| Crystal | Symmetry | Case | Functional | Remark | Result | experiment |
|---|---|---|---|---|---|---|
| FeSi-type AlPt | - | Mn_Pt, on 1 of 16 sublattice sites | DFT-r2SCAN | doubtful: it includes the strain energy of another functional's geometry | substitutional energy 1.70 eV | - |
| rhombohedral Cu2MgPdSc4 | R-3m | (11-20)-oriented surface, d_slab = 7.0 Å | DFT-PBEsol | - | γ_surf 1.30 J/m² | - |
| tetragonal InNb5 | P4/mmm | (1 1 0)-oriented surface, d_slab = 7.2 Å | r²SCAN+rVV10 | - | mean density of states in a window of roughly ±0.2 eV centred on E_F 1.323 states/eV per atom | - |
| monoclinic ordered InAs0.5Sb0.5 | Pm | P_Sb (site 3 of 3), on 1 of 6 sublattice sites | DFT-HSE06 | - | calculated widest band gap in the vicinity of the Fermi level 0.224 eV; calculated ε(lowest unoccupied) − ε(highest occupied) 0.224 eV | InAs0.5Sb0.5 (alloy, zinc blende, F-43m): band gap 0.11 eV (film, 5 K, magneto-infrared transmission) |
| Au2MnZn | - | slab model of the (110) surface, about 9 Å thick, with palladium in place of the outermost gold | AM05 | - | total magnetic moment per atom 1.06 μB/atom | - |
| AgAlO2 | P63/mmc | (10-10) surface, 10.0 Å film | SG4 | doubtful: it includes the strain energy of another functional's geometry | γ_surf 0.98 J/m² | - |
| cesium silver iron chloride double perovskite | - | (1 1 0)-oriented surface, d_slab = 10.7 Å | DFT-HSE06 | not the ground state | total magnetic moment per atom 0.50 μB/atom | - |
| rhombohedral potassium iodate | R3c | Cd_K, on 1 of 6 sublattice sites | DFT-PBEsol | - | substitutional energy 3.43 eV | - |